Calculated properties

compound  symmetry  system  functional  remark  result  experiment
MgZn3Se4  P3m1  -  PBEsol+D3(BJ)  -  computed bandgap 1.7 eV  -
ordered Cd0.5Zn0.5S0.75Se0.25  P3m1  -  MACE-MPA-0 (machine-learned potential)  -  E_f -0.7 eV atom⁻¹  -
ordered MoSe1.5Te0.5  -  2D slab  PET-OMAD-S (machine-learned potential)  -  E_f -0.6 eV atom⁻¹  -
hexagonal cesium magnesium trichloride  P6_3/mmc  under biaxial strain of -3% in the (0001) plane  PET-OMAD-S (machine-learned potential)  without LO-TO splitting  highest optical phonon frequency at Γ 384 cm-1  -
HfSnO4  Pmmn  P = 8 GPa  SevenNet-0 (machine-learned potential)  -  volume 11 Å³ per atom  -
ScInAl2N4  I-4  -  DFT-PBE  -  modulus of rigidity (Hill average) 71.54 GPa; modulus of elasticity (Hill average) 186.6 GPa; C11 223.7 GPa; C12 129.3 GPa; C13 133.0 GPa  -
ordered CdS0.5Te0.5  P4/mmm  -  DFT-r2SCAN  -  DOS near EF (about ±0.2 eV) 0.137 states/eV per atom  -
layered hexagonal scandium mononitride  -  -  DFT-r2SCAN  -  modulus of rigidity (Hill average) 75.14 GPa; modulus of elasticity (Hill average) 196.8 GPa; Poisson's ratio (Hill) 0.309  -
KMnH3  Pm-3m  in the unit cell of RbMnH3  DFT-r2SCAN  -  largest local magnetic moment (spin contribution) 4.301 μ_B  -
LuAgNF  R3m  -  PET-MAD-S 1.6+D3(BJ) (machine-learned potential)  without LO-TO splitting  highest optical phonon frequency at Γ 491 cm-1  -
AlSb  F-43m  -0.5% uniaxial strain along [111]  DFT-PBEsol  -  volume 29 Å³ per atom  unstrained AlSb (F-43m): volume 28.86 Å³/atom (diffraction)
NbCoB  P-62m  -  PET-OMat-S (machine-learned potential)  without LO-TO splitting  highest optical phonon frequency at Γ 525 cm-1  -
TiNbSi4  Amm2  uniaxial strain ε = -3% along [001]  PET-OMat-S (machine-learned potential)  -  volume 14 Å³ per atom  -
MoSSe  P6_3mc  -  PBE+D3(BJ)  -  ρ 6.234 g/cm3; average nearest-neighbor distance ⟨dNN⟩ 2.443 Å  -
MgNd  P4/mmm  -2% biaxial strain in the (001) plane  DFT-r2SCAN  -  DOS near EF (about ±0.4 eV) 2.457 states/eV per atom; largest local magnetic moment (spin contribution) 3.247 μ_B; E_strain 94.35 meV/atom; average of the two in-plane principal stresses (tension taken as positive) -1.075 GPa  MgNd (Pm-3m): ordered moment 2.56 μB (for Nd, give or take 0.1, at 1.6 K, by neutron diffraction, on a powder)
ordered Mg0.5Zn0.5O  R-3m  under biaxial strain of +1.5% in the (0001) plane  DFT-PBE  -  strain perpendicular to the (0001) plane -0.854 %  -
ordered Ge0.75Si1.25C  P3m1  -  DFT (LDA)  doubtful: it includes the strain energy of another functional's geometry  E_f 0.8 eV atom⁻¹  -
CoNi  R-3m  -  DFT-PBEsol  -  magnetic moment 1.1 μB/atom  CoNi (Fm-3m): saturation moment per atom 1.2 μB (extrapolated to 0 K and infinite field, magnetic induction)
wurtzite aluminium phosphide  -  uniaxial strain ε = +1% along [11-20]  PET-OMat-S (machine-learned potential)  -  volume 21 Å³ per atom  -
Hf2ZrTaO8  Amm2  -  AM05  doubtful  DOS near EF (about ±0.4 eV) 0.321 states/eV per atom  -
ordered Ga0.75Al0.25P  Amm2  under biaxial strain of +2% in the (001) plane  PET-OMAD-S (machine-learned potential)  -  E_strain 5.835 meV/atom; average of the two in-plane principal stresses (tension taken as positive) 2.274 GPa  -
CoTi2Al  R3m  -  DFT (LDA)  -  magnetic moment 0.0 μB/atom  -
SbNbO4  Pnna  -  DFT-PBE  -  ρ 5.434 g/cm3; average nearest-neighbor distance ⟨dNN⟩ 1.936 Å; lattice parameter a 5.657 Å; b lattice parameter 11.95 Å; c 5.041 Å; ⟨d⟩ from the Sb site to its 4 NNs 2.140 Å  SbNbO4 (stibiocolumbite, Pna21): density 5.728 g/cm³ (calculated from X-ray cell)
B1 indium(III) nitride  -  -  DFT-PBE  -  DOS near EF (about ±0.2 eV) 0.026 states/eV per atom; modulus of rigidity (Hill average) 96.37 GPa; modulus of elasticity (Hill average) 239.3 GPa; Poisson's ratio (Hill) 0.242; longitudinal sound velocity vl (polycrystalline) 5.946 km/s; polycrystalline transverse sound velocity 3.470 km/s  -